First-principles data

rigid-ion Morse (force field) predicts that Ca3Sn2O7 in No. 65 has a V/N of 13.5 Å³/atom. PBEsol predicts that In2B4P3Sb3 in No. 156 has a V/N of 19.1 Å³/atom. SevenNet-l3i5 (machine-learned potential) predicts that Na2PbCdCl6 in No. 146 (uniaxially strained by +0.5% along [1-100]) has a V/N of 27.8 Å³/atom. PBEsol gives Ca2PtNiN in No. 123 a V/N of 16.9 Å³/atom. SevenNet-0 (machine-learned potential) gives Sr3CaRuN4 in P1 (remark: doubtful: it relaxed to a cell whose proportions differ from the given one's by over 8%) a V/N of 17.9 Å³/atom. r2SCAN gives rock-salt ScSe (biaxial ε∥ = -2%, (001) plane) a V/N of 19.6 Å³/atom. In the lab, unstrained ScSe (Fm-3m) shows a volume of 20.09 Å³/atom (diffraction). PET-OMAD-S (machine-learned potential) predicts that scheelite-type ScVO4 in No. 88 (biaxial ε∥ = -2%, (110) plane) has a V/N of 10.1 Å³/atom. When unstrained ScVO4 (I41/amd) is measured, the volume is 11.72 Å³/atom (diffraction). PET-OMAD-S (machine-learned potential) predicts that La4Al3PtGe4 in No. 5 has a V/N of 22.9 Å³/atom. HSE06 gives Al in No. 166 a V/N of 23.4 Å³/atom. As measured, Al (Fm-3m) has a volume of 16.60 Å³/atom (diffraction). WC predicts that Ca2SSe in No. 166 (biaxial ε∥ = -0.75%, (0001) plane) has a V/N of 23.6 Å³/atom. HSE06+D3(BJ) gives Sn3S5Se in P31m (-1.5% biaxial strain in the (0001) plane) a V/N of 21.9 Å³/atom. WC predicts that NaTlAu2Te2 in No. 164 has a V/N of 27.3 Å³/atom. r2SCAN gives In4NAs3 in Amm2 (-0.75% biaxial strain in the (001) plane) a V/N of 24.7 Å³/atom. HSE06 predicts that MgHg3Se2Te2 in No. 156 (pressurized to 8 GPa) has a V/N of 27.9 Å³/atom. PBEsol gives Li2V2SeS5 in No. 1 (remark: doubtful: it relaxed to a cell whose proportions differ from the given one's by over 8%) a V/N of 21.5 Å³/atom. vdW-DF3-opt2 predicts that SnPtS2Se2 in No. 12 has a V/N of 23.0 Å³/atom.